DFT results

Within DFT-PBE, the (001) facet of fcc Cu (film 10.7 angstroms in thickness) (remark: doubtful: it includes the strain energy of another functional's geometry) is found to have a surface energy γ of 1.48 J/m². When Cu (Fm-3m) is measured, the mean surface energy is 1.72 J/m² (polycrystal).

Within DFT-r2SCAN, CdZnTe₂ (space group P3m1, no. 156) is found to have an a-axis length of 4.465 Å and a unit-cell parameter c of 22.14 Å.

Within r2SCAN+rVV10, PtSeTe (space group P3m1, no. 156) (remark: doubtful) is found to have a density of states within about 0.4 eV of the Fermi energy of 0.295 states/eV per atom.

Within PBE0@PBE, the (100) facet of Si₂CN₄ (space group Aea2, no. 41) (film 5.5 angstroms in thickness) is found to have a calculated min. direct gap of 5.790 eV.

Substitutional Mn on the Al site (Mn_Al) in β-NiAl (1 of 16 replaced) was studied in DFT-PBE, where its density of states within about 0.4 eV of the Fermi energy equals 0.477 states/eV per atom, its spin polarization near the Fermi level equals -6.85 %, its total spin moment m_s of the cell equals 3.933 μB and its largest atomic spin magnetic moment equals 3.410 μB.

Sr2PdAu3Ge4 (space group C222) was studied in vdW-DF-cx (remark: doubtful: it includes the strain energy of another functional's geometry), where its SrPd₂Ge₂–SrAu₂Ge₂ mixing energy (I4/mmm endmembers as reference) equals -2.457 meV/atom.

Within DFT-r2SCAN, the (100) surface of LaPd2As2 (space group I4/mmm) (4.3 Å film) is found to have a density of states within about 0.2 eV of the Fermi energy of 0.497 states/eV per atom.

Within HSEsol, the (110) facet of NaLaO₂ (space group I4₁/amd, no. 141) (film 5.1 angstroms in thickness) is found to have an ionization potential of 3.92 eV.

Within DFT-PBE, the (100) facet of AuPS₄ (space group I-4, no. 82) (film 6.6 angstroms in thickness) is found to have a surface energy γ of -0.25 J/m².

Within DFT-r2SCAN, Sn₄S₅Te₃ (space group R3m, no. 160) is found to have a density of states within about 0.4 eV of the Fermi energy of 0.178 states/eV per atom.

Substitutional Nb on the Ta site (Nb_Ta) in Ta₂O₅ (space group Pbam, no. 55) (1 of 8 replaced) was studied in DFT-HSE06, where its calculated largest eigenvalue gap in the neighborhood of the Fermi level equals 4.396 eV and its calculated highest occupied to lowest unoccupied eigenvalue gap equals 4.396 eV. As measured, undoped Ta2O5 (Amm2) has a band gap of 4.0 eV (powder, diffuse reflectance).

Within PBE0@PBE, BaSnHfZrO6 (space group Fmm2) is found to have a calculated VBM–CBM gap of 4.93 eV.

A free-standing 2D crystal of LiBiCl₄ (space group C2/m, no. 12) (layer count 1) was studied in r2SCAN+D3(BJ) (remark: doubtful: it includes the strain energy of another functional's geometry), where its formation energy from the elements equals -1.42 eV/atom.

Within DFT-PBE, the (001) surface of LaMnSi2 (space group Cmcm) (6.0 Å film) is found to have a density of states within about 0.2 eV of the Fermi energy of 0.517 states/eV per atom, a spin polarization near the Fermi level of -31.92 % and a largest atomic spin magnetic moment of 2.987 μB.

Within DFT-PBEsol, substitutional Mg on the Ti site (Mg_Ti) (site 1 of 2) in HfTiSi₃Ge (space group Cm, no. 8) (1 of 4 replaced) is found to have a density of states within about 0.4 eV of the Fermi energy of 0.257 states/eV per atom.

The (010) surface of Ge2SSe (space group Cm) (3.8 Å film) was studied in HSEsol, where its calculated VBM–CBM gap equals 1.65 eV. As measured, bulk Ge2SSe (alloy, Pnma) has a band gap of 1.28 eV (optical absorption).

The (001) facet of stishovite (SiO₂) (film 9.4 angstroms in thickness) was studied in LAK, where its ionization potential equals 7.09 eV. In the lab, SiO2 (amorphous) shows an ionisation energy of 9.4 eV.

Within DFT (LDA), the (11-20) facet of GaAl₄P₄As (space group R3m, no. 160) (film 3.9 angstroms in thickness) is found to have an E_vac − E_CBM of 3.98 eV.

Within DFT-r2SCAN, W₃Mo₂N₅ (space group Cm, no. 8) is found to have an a-axis length of 7.561 Å, a unit-cell edge length b of 2.858 Å and a unit-cell parameter c of 9.963 Å.

Substitutional As on the Se site (As_Se) (site 2 of 2) in SnSSe (space group C2, no. 5) (1 of 8 replaced) was studied in MACE-MPA-0 (machine-learned potential), where its energy of substitution equals 1.30 eV.

ZrTi₃N₄ (space group C2/m, no. 12) was studied in DFT (LDA) (remark: doubtful: it includes the strain energy of another functional's geometry), where its formation energy from the elements equals -2.20 eV/atom.

The (100) surface of In2AlAs3 (space group Imm2) (4.2 Å film) was studied in PBE+D3(BJ) (remark: doubtful: it includes the strain energy of another functional's geometry), where its surface energy γ equals 0.63 J/m².

Within DFT-r2SCAN, a sheet of Ga2TeSe (space group P3m1) (2 layers) (remark: doubtful) is found to have an E_vac − E_CBM of 3.70 eV.

NiAs-type SnCu was studied in DFT-PBEsol, where its cell volume per atom equals 18.3 A^3/atom. As measured, it has a volume of 19.33 Å³/atom (diffraction).

Within DFT-PBEsol, Ti2HfCN2 (space group P3m1) is found to have an a-axis length of 3.082 Å and a unit-cell parameter c of 7.485 Å.

Within DFT-HSE06, GeMg₂Se₃ (space group P-3m1, no. 164) is found to have a calculated min. direct gap of 1.813 eV.

Within DFT-PBE, substitutional Se on the C site (Se_C) (site 3 of 3) in Zr₄MoC₅ (space group R-3m, no. 166) (20% Se doping) is found to have an a-axis length of 3.342 Å, a unit-cell parameter c of 43.38 Å, an average distance from the dopant site to its 6 nearest neighbors of 2.820 Å and a volume change per atom of 12.36 %.

Within r2SCAN+D3(BJ), a neutral H-site vacancy (V_H) in LuSH (space group P4/nmm, no. 129) (supercell of 24 atoms) (remark: doubtful: the moment doesn't fit the electron count, so bands are partly filled on this k-mesh) is found to have a total spin moment m_s of the cell of 0.852 μB and a largest atomic spin magnetic moment of 0.028 μB.

A neutral Hg-site vacancy (V_Hg) in CdHgPI (space group Pmm2, no. 25) (vs. pure elements, 32 atoms/cell) was studied in DFT (LDA) (remark: doubtful: it includes the strain energy of another functional's geometry), where its ΔE_f equals 2.38 eV.

Within DFT-PBE, the (110) surface of B2 CoFe (space group Pm-3m) (7.9 Å film) is found to have a net magnetization of 2.22 Bohr magnetons per atom.

The (11-20) facet of MgZnO₂ (space group P3m1, no. 156) (film 9.9 angstroms in thickness) was studied in DFT-PBE, where its E_vac − E_CBM equals 3.68 eV.

Within HSE06@PBE, In₂Al₈P₅As₅ (space group Cm, no. 8) is found to have a calculated VBM–CBM gap of 1.84 eV.